First-principles data

| crystal | space group | case | method | remark | result | experiment |
|---|---|---|---|---|---|---|
| cubic HfO2 | - | - | AM05 | - | bulk elastic modulus 262 GPa | HfO2 (PbCl2 type, Pnma): bulk modulus = 340 GPa |
| monoclinic ordered Ge0.5Si0.5O2 | C2, #5 | (001) in-plane biaxial strain of +0.75% | PBE | - | longest O bond length in the first coordination shell 1.757 Å; lattice strain Δd/d_0 of the (001) planes -0.135 % | - |
| hexagonal La2O3 | P-3m1, #164 | (0001) in-plane biaxial strain of -2% | PBEsol | - | frequency of the lowest Γ-point optical mode (negative values denote imaginary frequencies) 103.7 cm-1; relative permittivity ε_r (electronic contribution, averaged over directions) 4.850 | unstrained La2O3 (P-3m1): electronic permittivity = 4 (refractive index squared) |
| trigonal ordered Si0.5Ge0.5 | P-3m1, #164 | +4.5% (0001) biaxial strain, out-of-plane dimension fixed | PBE | without LO-TO splitting | highest phonon wavenumber at q = 0 (without LO–TO splitting) 408 cm-1 | Si0.5Ge0.5 (diamond-type random alloy, Fd-3m): highest zone-centre phonon = 490 cm⁻¹ (film, 300 K, Raman scattering) |
| tetragonal TiTaRu2 | P4/mmm, #123 | at 8 gigapascals | PBE | - | theoretical energy band gap 0.00 eV | - |
| TaFe6In6 | P6/mmm | - | PBE | - | lattice parameter along the a axis 5.259 Å; unit-cell parameter c 9.157 Å | - |
| AuAlCl2Br2 | Cm | - | PET-OMAD-S+D3(BJ) (machine-learned potential) | without LO-TO splitting | highest phonon wavenumber at q = 0 (without LO–TO splitting) 456 cm-1 | - |
| hexagonal VNbC2 | P-6m2, #187 | (0001) in-plane biaxial strain of -1% | PET-OMat-S (machine-learned potential) | - | frequency of the lowest Γ-point optical mode (negative values denote imaginary frequencies) 185.5 cm-1 | - |
| trigonal Al6AsSb5 | P3m1, #156 | - | LDA | - | atomic volume 27.7 A^3/atom | - |
| tetragonal Ag2PtH4 | I4/mmm, #139 | - | PBEsol | - | formation energy per atom 0.09 eV/atom | - |
| tetragonal BaPbZr2O6 | I4mm, #107 | (001) in-plane biaxial strain of -1.6% | PBEsol | - | m_e* 0.42 m0 | - |
| trigonal Mo4SSe5Te2 | P3m1, #156 | ordering with P3m1 symmetry, 15% of pairs unlike | PBE+D3(BJ) | - | formation energy per atom -0.59 eV/atom | - |
| cubic CuRu2P2I2 | F-43m, #216 | under uniaxial strain of -1% in the [111] direction | PBE | doubtful | average strain perpendicular to the loading direction 0.294 % | - |
| Ba2HfZrAs4 | P4mm | - | PBEsol | - | formation energy per atom -1.02 eV/atom | - |
| Cs3Mn8O17 | C2/m | - | PBE+U | - | atomic volume 13.6 A^3/atom | - |
| orthorhombic Ba3ZrTi2O9 | Amm2, #38 | (100) in-plane biaxial strain of +1% | rigid-ion Morse (force field) | doubtful | ΔE vs. the undeformed cell 2.408 meV per atom; mean in-plane stress σ_∥ (positive = tensile) 2.795 GPa | - |
| InGaSe2 | P4/mmm | - | PBE | - | frequency of the lowest Γ-point optical mode (negative values denote imaginary frequencies) 49.83 cm-1 | - |
| In8SeSTe6 | Cmm2 | +1.5% uniaxial strain along [010] | HSE06 | - | theoretical energy band gap 0.44 eV | - |
| cubic ordered InSb0.75As0.25 | P-43m, #215 | - | PBE | - | atomic volume 34.7 A^3/atom | - |
| orthorhombic Co2Ni5 | Immm, #71 | - | MEAM (force field) | - | frequency of the lowest Γ-point optical mode (negative values denote imaginary frequencies) 100.2 cm-1 | - |
| trigonal Ga2AlSb3 | P3m1, #156 | - | PET-MAD-S 1.6 (machine-learned potential) | - | atomic volume 29.1 A^3/atom | - |
| tetragonal ZrSiO | P4/nmm, #129 | - | MACE-MPA-0 (machine-learned potential) | - | elastic constant C44 107.7 GPa; Poisson's ratio from the Hill-averaged bulk and shear moduli 0.277; aggregate compressional wave velocity V_P 8.014 km s⁻¹; transverse wave speed c_T in a polycrystalline solid 4.454 km s⁻¹; θ_D from elastic constants 622.5 K | - |
| orthorhombic HgLiTe | Pnma, #62 | - | PET-OMat-S (machine-learned potential) | - | formation energy per atom -0.45 eV/atom | - |
| Mg2BiTe2 | P63/mmc | - | PBE+D3(BJ) | - | near-Fermi-level density of states (DOS, window half-width ≈ 0.2 eV) 0.805 states/eV per atom | - |